Ag2CdSe4Si (I-42m), ε_[001] = +1%, uniaxial by PBEsol => volume 25.0 Å³/atom
CGeSi4 (Cm) by r2SCAN => volume 17.1 Å³/atom
CuLaS2 (P3m1), at 3 GPa by r2SCAN => volume 21.8 Å³/atom; vs expt.: CuLaS2 (P21/c) at ambient pressure: volume 20.86 Å³/atom (diffraction)
ordered K2Si0.5Ge0.5P2 (I222) by PET-MAD-S 1.6+D3(BJ) (machine-learned potential) => volume 27.0 Å³/atom